Calculations on α-titanium(II) oxide with GFN1-xTB (tight binding) (remark: doubtful: it relaxed to a cell whose proportions differ from the given one's by over 8%) yield an atomic volume of 10.8 A^3/atom. Experimentally, it has a volume of 10.80 Å³/atom (diffraction).
With rev-vdW-DF2, we obtain for rock-salt tantalum(IV) carbide (Fm3̄m) (uniaxial [111] strain of -1%) an atomic volume of 11.1 A^3/atom. When unstrained TaC (Fm-3m) is measured, the volume is 11.04 Å³/atom (diffraction).
Calculations on Ga₃AlPAs₃ (Amm2) (uniaxial [010] strain of -0.8%) with PET-OMAD-S (machine-learned potential) yield an atomic volume of 22.0 A^3/atom.
Calculations on ScGaAl2N4 (Pm) with GGA-PBEsol yield an atomic volume of 11.6 A^3/atom.
With GGA-PBEsol, we obtain for SnSi₄Ge₅ (R3m) an atomic volume of 22.6 A^3/atom.
With GGA-PBE, we obtain for WTiV₂O₈ (C2/m) (uniaxial [100] strain of +1.5%) an atomic volume of 10.7 A^3/atom.
With PET-OMat-S (machine-learned potential), we obtain for β-mercury(II) sulfide (F4̄3m) an atomic volume of 27.0 A^3/atom. Experimentally, it has a volume of 25.05 Å³/atom (diffraction).
With GGA-PBEsol, we obtain for titanium(III) orthophosphate (TiPO₄) (Cmcm) (+1% (010) biaxial strain) an atomic volume of 10.8 A^3/atom. Measurements on unstrained TiPO4 (Cmcm) find a volume of 11.09 Å³/atom (diffraction).
Calculations on tungsten(IV) oxide (WO₂) (P6₃/mmc) with r²SCAN+rVV10 yield an atomic volume of 11.3 A^3/atom. Experiment gives WO2 (P21/c) a volume of 11.09 Å³/atom (diffraction).
Calculations on monoclinic CoGe (C2/m) (+1.5% biaxial strain in the (001) plane) with GGA-PBE yield an atomic volume of 13.7 A^3/atom.
Calculations on dimagnesium silicate (Mg₂SiO₄) (Fd3̄m) with rigid-ion Morse (force field) yield an atomic volume of 9.7 A^3/atom. In experiments on Mg2SiO4 (Fd-3m), the volume is 9.36 Å³/atom (diffraction).
With r2SCAN meta-GGA, we obtain for CdO (Fm-3m) (+1.6% uniaxial strain along [110]) an atomic volume of 13.2 A^3/atom. When unstrained CdO (Fm-3m) is measured, the volume is 12.94 Å³/atom (diffraction).
Calculations on Mg3ZnO4 (Pm-3m) (at 10 GPa) with DFT-LDA yield an atomic volume of 8.7 A^3/atom.
Calculations on CrFe₂Al₃ (R32) with GGA-PBE yield an atomic volume of 12.9 A^3/atom.
With PET-MAD-S 1.6 (machine-learned potential), we obtain for wurtzite boron monophosphide (at a pressure of 5 GPa) an atomic volume of 11.4 A^3/atom. As measured, BP (F-43m) at ambient pressure has a volume of 11.68 Å³/atom (diffraction).
With PBE+U, we obtain for TmCrSi2O7 (Cmme) an atomic volume of 10.6 A^3/atom.
With r2SCAN meta-GGA, we obtain for PdPtSi₂ (Pmn2₁) (+3% (001) biaxial strain) an atomic volume of 15.4 A^3/atom.
With rev-vdW-DF2, we obtain for WRh (Pm-3m) an atomic volume of 15.1 A^3/atom.
With MACE-MPA-0 (machine-learned potential), we obtain for RuNbO₄ (Cmmm) (uniaxial [010] strain of -1.2%) an atomic volume of 11.6 A^3/atom.
With GFN1-xTB (tight binding), we obtain for rock-salt titanium(III) nitride (Fm3̄m) (+1.6% (111) biaxial strain) an atomic volume of 9.3 A^3/atom. In experiments on unstrained TiN (Fm-3m), the volume is 9.49 Å³/atom (diffraction).
Calculations on In₃P₂As (P3m1) (+2% (0001) biaxial strain) with SevenNet-0 (machine-learned potential) yield an atomic volume of 28.0 A^3/atom.
With GGA-PBEsol, we obtain for CuSbS2 (P3m1) an atomic volume of 21.4 A^3/atom. When CuSbS2 (Pnma) is measured, the volume is 20.70 Å³/atom (diffraction).
With GGA-PBEsol, we obtain for magnesium selenate (MgSeO₄) (Cmcm) an atomic volume of 12.2 A^3/atom.
With PET-OMat-S (machine-learned potential), we obtain for TaMoC₂ (R3̄m) (+1.2% (101̄0) biaxial strain) an atomic volume of 11.0 A^3/atom.